Computed values

[the Bethe-Salpeter equation for an X-ray absorption spectrum (on r²SCAN's bands)] RbLiMoO4 [Cc] (remark: at one of O's 4 sites): BSE absorption cross-section at the first O K-edge peak = 2.91 Mb
[r²SCAN+rVV10] BaZr4Te8 [R-3m, no. 166]: modulus of rigidity (G) = 18 GPa, E-modulus = 45 GPa
[r²SCAN+rVV10] As5Se8 [F-43m, no. 216]: bulk modulus B0 = 38 GPa
[DFT (r2SCAN)] Ti2WTc [Fm-3m, no. 225]: modulus of rigidity (G) = 27 GPa, E-modulus = 77 GPa
[hybrid DFT (HSE06)] Ga3BN4 [Cm, no. 8]: calculated direct band gap = 3.64 eV
[r²SCAN+rVV10] LaBiSb [Cmce, no. 64]: redness minus yellowness (a* − b*) = 4.7
[hybrid DFT (HSE06)] BaHfN2 [P4/nmm]: calculated direct band gap = 2.32 eV, calculated electronic band gap Eg with SOC included = 2.21 eV [lab value: smallest direct gap = 2.18 eV (298 K, diffuse reflectance), band gap = 2.17 eV (polycrystal, optical absorption edge)]
[r²SCAN, from the Fermi surface] perovskite SrVO3: ⟨ħω_p⟩ = 3.27 eV [lab value: SrVO3 (Pm-3m): plasma energy = 2.42 eV (film, Drude fit to infrared ellipsometry)]